{"formula": "B8 AlAs", "case": "Na_Al, 2.78% Na substitution", "xc": "r2SCAN+SOC", "average DOS within approximately ±0.4 eV of the Fermi level [states/eV per atom]": 0.242}
{"formula": "Zn₄Cd₂S₂Te₃Se", "sg": "Cm, #8", "xc": "HSE06", "crystal density [g cm⁻³]": 5.235, "average distance from each atom to its closest neighbor [Å]": 2.497, "lattice parameter a [Å]": 21.92, "b-axis lattice constant [Å]": 4.238, "lattice constant c [Å]": 7.335, "cell angle beta (conventional cell) [°]": 109.5}
{"formula": "Ni₅Pt₃GeSi₃", "sg": "Pm, #6", "case": "neutral Ge_Si (next to 6 Ni and 3 Pt), 24-atom supercell, referenced to the pure elements", "xc": "r2SCAN", "formation enthalpy [eV]": 0.8}
{"formula": "Mo₆Ta", "sg": "R3̄m, #166", "case": "(0001) slab, film 6.4 angstroms in thickness", "xc": "r2SCAN", "work function φ [eV]": 3.9}
{"formula": "ZnCdMg₂O₄", "sg": "Cm, #8", "case": "(010) slab, film 8.3 angstroms in thickness", "xc": "HSE06", "VBM depth below vacuum [eV]": 6.5}
{"formula": "LiRbTeCl₆", "sg": "P312, #149", "case": "neutral Krᵢ, 27-atom supercell, referenced to the pure elements", "xc": "r2SCAN", "formation enthalpy [eV]": 0.4}
{"formula": "Pd₃ScCa₂", "sg": "P4/mmm, #123", "xc": "optB86b-vdW", "remark": "doubtful: it includes the strain energy of another functional's geometry", "formation enthalpy [eV/atom]": -0.8}
{"formula": "Ta4WC2N3", "sg": "P3m1", "case": "V substituting for Ta (site 2 of 4), 1 in 16", "xc": "r2SCAN", "average DOS within approximately ±0.4 eV of the Fermi level [states/eV per atom]": 0.289}
{"formula": "IrCo₂Mo₂Si₄", "sg": "Cm, #8", "xc": "PBEsol", "formation enthalpy [eV/atom]": -0.4}
{"formula": "HgPbBaO₂Br₂", "sg": "Cm, #8", "case": "(010) slab, film 8.2 angstroms in thickness", "xc": "PBEsol", "VBM depth below vacuum [eV]": 5.4}
{"formula": "K5AuBi2", "sg": "R-3m", "case": "neutral K vacancy (next to 6 Bi and 8 K), 32-atom cell", "xc": "optPBE-vdW", "remark": "doubtful", "computed largest E_g near the Fermi energy [eV]": 0.390, "computed energy separation between the highest filled and lowest empty states [eV]": 0.000}
{"formula": "RbSbTe₂", "sg": "R3̄m, #166", "xc": "r2SCAN", "lattice parameter a [Å]": 4.509, "lattice constant c [Å]": 25.73}
{"formula": "MnCr₂", "case": "slab model of the (0001) surface, ~12 Å thick ({111} of the parent cubic lattice)", "xc": "PBEsol", "computed electronic band gap [eV]": 0.0}
{"formula": "YNpSb2", "sg": "P4/mmm", "case": "(110) surface, 6.1 Å film", "xc": "WC", "magnetic moment per atom [μB per atom]": 1.0}
{"formula": "ordered Ga₀.₂₅Al₀.₇₅N", "sg": "P2₁, #4", "case": "Ge_Ga, 1/4 substitution", "lab value": "Ga0.25Al0.75N (alloy, wurtzite, P63mc): band gap 5.25 eV (film, 300 K, deep-UV photoluminescence)", "xc": "mTASK", "computed largest E_g near the Fermi energy [eV]": 4.455, "computed energy separation between the highest filled and lowest empty states [eV]": 0.000}
{"formula": "Ni₄Fe₃", "sg": "Immm, #71", "xc": "EAM (force field)", "wavenumber of the lowest-lying optical phonon at the Brillouin zone centre (negative if imaginary) [1/cm]": 117.2}
{"formula": "GaAuTe₂", "sg": "I4̄2d, #122", "case": "neutral Oᵢ, 32-atom supercell, referenced to the pure elements", "xc": "BEEF-vdW", "remark": "doubtful: it includes the strain energy of another functional's geometry", "formation enthalpy [eV]": -0.9}
{"formula": "Ru₂Ta", "sg": "I4₁/amd, #141", "case": "(101) slab, film 7.6 angstroms in thickness", "xc": "r2SCAN", "surface formation energy [J m-2]": 3.1}
{"formula": "In₂Ni₄Ir₂C", "sg": "P4/mmm, #123", "case": "neutral V_C, 36 atoms per supercell", "xc": "HSEsol", "average DOS within approximately ±0.4 eV of the Fermi level [states/eV per atom]": 0.364}
{"formula": "Ga3Al5As8", "sg": "Pm", "case": "neutral As vacancy (site 8 of 8), 32-atom cell", "xc": "HSE06", "remark": "doubtful: the k-points may have missed a band edge, or a crossing of bands", "computed largest E_g near the Fermi energy [eV]": 0.855}
{"formula": "InAg₂Sr₅", "sg": "Fmmm, #69", "case": "Ba_Sr (9-fold site), 1/20 substitution", "xc": "r2SCAN+SOC", "average DOS within approximately ±0.4 eV of the Fermi level [states/eV per atom]": 0.745}
{"formula": "Ga₃AlLa₄O₁₂", "sg": "P1̄, #2", "xc": "r2SCAN", "mean electronic dielectric constant ε_∞": 4.563, "zero-frequency electronic refractive index (directional average)": 2.136}
{"formula": "Ni₂SrF₆", "sg": "P3̄1m, #162", "case": "(112̄0) slab, film 7.8 angstroms in thickness", "xc": "r2SCAN", "surface formation energy [J m-2]": 0.7}
{"formula": "Bi₂Se₃", "sg": "Cm, #8", "lab value": "Bi2Se3 (R-3m): volume 28.38 Å³/atom (diffraction)", "xc": "SevenNet-0+D3(BJ) (machine-learned potential)", "atomic volume [Å³ per atom]": 28}
{"formula": "CdI2-type HfTe₂", "case": "Y_Hf, 1/9 substitution", "xc": "HSE06", "remark": "doubtful", "average DOS within approximately ±0.4 eV of the Fermi level [states/eV per atom]": 0.146}
{"formula": "Ga₃In₃P₄As₂", "sg": "Pmm2, #25", "case": "neutral P_As (next to 4 In), 24-atom supercell, referenced to the pure elements", "xc": "PBEsol", "formation enthalpy [eV]": -0.1}
{"formula": "BaB2VO6", "sg": "R-3", "case": "Zn substituting for B, 1 in 8", "xc": "r2SCAN", "substitutional energy [eV]": 3.9}
{"formula": "Ni₉PtMn₂", "sg": "Cmmm, #65", "case": "neutral V_Ni (site 3 of 4), 24-atom supercell, referenced to the pure elements", "xc": "LDA", "remark": "doubtful: it includes the strain energy of another functional's geometry", "formation enthalpy [eV]": 2.3}
{"formula": "In₃YLa₂Se₆", "sg": "C2/m, #12", "xc": "PET-OMAD-S (machine-learned potential)", "formation enthalpy [eV/atom]": -1.3}
{"formula": "Rh₂YB₂C", "sg": "I4/mmm, #139", "case": "(100) slab, film 7.5 angstroms in thickness", "xc": "HSE06", "average DOS within approximately ±0.2 eV of the Fermi level [states/eV per atom]": 0.214}
{"formula": "famatinite-type Cu₃SbSe₄", "case": "Ta_Sb, 1/4 substitution", "xc": "r2SCAN", "average DOS within approximately ±0.4 eV of the Fermi level [states/eV per atom]": 0.317}
{"formula": "SnCs₂BrI₃", "sg": "Immm, #71", "case": "(100) slab, film 5.8 angstroms in thickness", "xc": "HSE06", "computed electronic band gap [eV]": 2.3}